C2H4NaO6P (P2/c): theory against experiment

### Volume
| source | value | notes |
|---|---|---|
| r²SCAN+rVV10 | 10.05 Å³/atom | calculated |
| experiment | 10.47 Å³/atom | diffraction |